Calculated properties

According to DFT (r2SCAN), Li$_{2}$TiN$_{2}$ (P-3m1) has a calculated band gap of 1.19 eV.
At the hybrid DFT (HSE06) level, wolframite-type MgMoO$_{4}$ (P2/c) shows a calculated band gap of 3.95 eV. Experimentally, MgMoO4 (C2/m) has an optical gap of 4.97 eV (the energy at which the edge's Urbach tails converge, from 100 to 500 K, by optical absorption, on a single crystal).
According to hybrid DFT (HSE06), ordered In$_{0.5}$Ga$_{0.5}$Te$_{0.5}$Se$_{0.5}$ (P-6m2) has a calculated band gap of 1.08 eV.
According to r2SCANh, Sr$_{4}$Mg$_{4}$Co$_{3}$Sn(PO$_{4}$)$_{8}$ (P1) has a calculated band gap of 2.92 eV.
According to optB86b-vdW, Li$_{2}$CuP (P6$_{3}$/mmc) has a calculated band gap of 0.00 eV.
At the hybrid DFT (HSE06) level, Ba$_{3}$SiO$_{5}$ (I4/mcm) shows a calculated band gap of 4.97 eV.
According to hybrid DFT (HSE06), Bi$_{5}$CuS$_{8}$ (C2) has a calculated band gap of 0.78 eV.
According to hybrid DFT (HSE06), BaSn3O4 (P-3m1) has a calculated band gap of 1.98 eV.
At the r2SCAN+rVV10 level, B1 SrTe shows a calculated band gap of 2.08 eV. Experiment gives SrTe (Fm-3m) a smallest direct gap of 3.6 eV (optical spectroscopy).
According to hybrid DFT (HSE06), In2Ti2O7 (C2/m) has a calculated band gap of 4.90 eV.
According to DFT (r2SCAN), La$_{7}$TmNb$_{24}$O$_{72}$ (Cm) (remark: 4f levels left out) has a calculated band gap of 2.35 eV.
According to r2SCANh, α-MnMoO$_{4}$ has a calculated band gap of 3.10 eV.
At the hybrid DFT (HSE06) level, NaPr(CO3)2 (Pmc21) (remark: 4f levels left out) shows a calculated band gap of 6.62 eV.
According to DD-r2SCANH, SrNdCuS$_{3}$ (Pnma) (remark: 4f levels left out) has a calculated band gap of 2.45 eV. Experiment gives it a band gap of 1.94 eV (powder, diffuse reflectance).
At the hybrid DFT (HSE06) level, Zn$_{2}$GeTe$_{4}$ (I-42m) shows a calculated band gap of 1.21 eV.
At the hybrid DFT (HSE06) level, Cs$_{2}$AgBiF$_{6}$ (Fm-3m) shows a calculated band gap of 4.30 eV.
At the GW (G0W0@r2SCAN) level, SrP (P-62m) (start: r²SCAN) shows a calculated band gap of 1.53 eV.
According to hybrid DFT (HSE06), Al$_{2}$Te$_{2}$Se (Cc) has a calculated band gap of 2.96 eV.
At the HSEsol level, VBe$_{8}$Sn$_{3}$Si$_{4}$P$_{16}$ (I-4) shows a calculated band gap of 1.07 eV.
According to DFT (r2SCAN), SrZnAsF (P4/nmm) has a calculated band gap of 1.05 eV.
At the G0W0 with spin-orbit coupling level, CsGeSe$_{3}$ (P-1) shows a calculated band gap of 2.96 eV.
According to hybrid DFT (HSE06), SiP$_{2}$O$_{7}$ (P6$_{3}$/m) has a calculated band gap of 8.30 eV.
According to DFT (r2SCAN), Ni$_{9}$InSb$_{2}$ (Cmcm) has a calculated band gap of 0.00 eV.
At the DFT (r2SCAN) level, BaMg$_{2}$Pt (Cmcm) shows a calculated band gap of 0.00 eV.